With BEEF-vdW, we obtain for hexagonal Ti3Ir2NiAl3 in P-62m, hexagonal (ε_biax = +1.5% in the (0001) plane) a density of states within about 0.2 eV of the Fermi energy of 0.452 states/eV per atom, a strain energy of 6.216 meV per atom and a mean in-plane stress (negative in compression) of 4.379 GPa.

With DFT-LDA, we obtain for tetragonal RuPt3 in P4/mmm, tetragonal a density of states within about 0.2 eV of the Fermi energy of 1.318 states/eV per atom.

Calculations on TiP-type zirconium monoarsenide with hybrid DFT (HSE06) yield a density of states within about 0.2 eV of the Fermi energy of 0.255 states/eV per atom.

With WC, we obtain for cubic ZrIrCoAl in F-43m, cubic (ε_biax = +1.2% in the (001) plane) a density of states within about 0.2 eV of the Fermi energy of 0.355 states/eV per atom, an average electron speed at the Fermi level of 3.770 10⁵ m/s, a spin polarization near the Fermi level of 73.39 % and a largest on-site spin moment of 0.973 μ_B.

Calculations on tetragonal LuB2C2 in P4/mbm, tetragonal with DFT (PBEsol) yield a density of states within about 0.2 eV of the Fermi energy of 0.155 states/eV per atom.

With DFT (PBEsol), we obtain for tetragonal V2MoAu in P4/mmm, tetragonal a density of states within about 0.2 eV of the Fermi energy of 1.106 states/eV per atom, an average electron speed at the Fermi level of 2.711 10⁵ m/s, a G_VRH of 71.55 GPa, a Young's modulus (Voigt–Reuss–Hill average) of 193.1 GPa, an elastic constant C11 of 313.8 GPa and an elastic constant C12 of 178.3 GPa.

With r2SCAN+SOC, we obtain for tetragonal KF2 in I4/mmm, tetragonal a density of states within about 0.2 eV of the Fermi energy of 1.550 states/eV per atom and an average electron speed at the Fermi level of 0.738 10⁵ m/s.

Calculations on monoclinic TaAu in P2_1/m, monoclinic (keeping the VAu lattice) with optB88-vdW (remark: doubtful) yield a density of states within about 0.2 eV of the Fermi energy of 0.720 states/eV per atom.

Calculations on hexagonal Hf2GeN in P6_3/mmc, hexagonal with HSE12s yield a density of states within about 0.2 eV of the Fermi energy of 0.298 states/eV per atom.

With DFT (r2SCAN), we obtain for tetragonal BSi2Sb in I-42d, tetragonal a density of states within about 0.2 eV of the Fermi energy of 0.042 states/eV per atom.

In experiments on LaFeO3 (orthorhombic perovskite, Pnma), the ordered moment is 3.9 μB (for Fe). With DFT (PBEsol), we obtain for rhombohedral lanthanum ferrite a density of states within about 0.2 eV of the Fermi energy of 0.535 states/eV per atom, a spin polarization near the Fermi level of -62.51 % and a largest on-site spin moment of 2.499 μ_B.

With AM05, we obtain for tetragonal ZrHfPt in P4/nmm, tetragonal a density of states within about 0.2 eV of the Fermi energy of 0.516 states/eV per atom.

Calculations on rhombohedral Hf3N2 in R3m, rhombohedral with M11-L yield a density of states within about 0.2 eV of the Fermi energy of 0.448 states/eV per atom.

Calculations on BaIr in R-3m with r2SCAN+SOC yield a density of states within about 0.2 eV of the Fermi energy of 1.020 states/eV per atom, a largest on-site spin moment of 0.457 μ_B and a highest atom-resolved orbital moment mL in absolute value of 0.099 μ_B.

With HSEsol, we obtain for orthorhombic ordered Sn0.5Si0.125Ge0.375 in Pmm2, orthorhombic (sheared by +6.75% between the [001] and [100] axes) a density of states within about 0.2 eV of the Fermi energy of 0.048 states/eV per atom, a strain energy of 16.93 meV per atom and a τ of 2.877 GPa.

Calculations on tetragonal W4GaGe in P4/mmm, tetragonal with hybrid DFT (HSE06) yield a density of states within about 0.2 eV of the Fermi energy of 0.632 states/eV per atom.

Calculations on orthorhombic Mo5Ru3 in Cmmm, orthorhombic with SCAN+rVV10 yield a density of states within about 0.2 eV of the Fermi energy of 0.961 states/eV per atom.

Calculations on orthorhombic CaAg in Cmcm, orthorhombic with DFT (PBEsol) yield a density of states within about 0.2 eV of the Fermi energy of 0.581 states/eV per atom and an average electron speed at the Fermi level of 5.595 10⁵ m/s.

Calculations on CdPdAu6 in I4/mmm with WC (remark: doubtful) yield a density of states within about 0.2 eV of the Fermi energy of 0.313 states/eV per atom.

Calculations on hexagonal ordered Hf2Ga0.5Al0.5N in P-6m2, hexagonal with WC yield a density of states within about 0.2 eV of the Fermi energy of 0.317 states/eV per atom.

Calculations on hexagonal ordered W0.6Mo0.4C in P-6m2, hexagonal with vdW-DF2 yield a density of states within about 0.2 eV of the Fermi energy of 0.199 states/eV per atom.

With WC, we obtain for tetragonal Pt5SnSb in P4/mmm, tetragonal a density of states within about 0.2 eV of the Fermi energy of 0.441 states/eV per atom.

Calculations on rhombohedral Ga4N2PAs in R3m, rhombohedral with DFT (r2SCAN) yield a density of states within about 0.2 eV of the Fermi energy of 0.061 states/eV per atom.

With DFT (r2SCAN), we obtain for V5Cr in P4/mmm (on the lattice of Ta5Cr) (remark: doubtful) a density of states within about 0.2 eV of the Fermi energy of 1.218 states/eV per atom, a spin polarization near the Fermi level of -13.69 % and a largest on-site spin moment of 3.384 μ_B.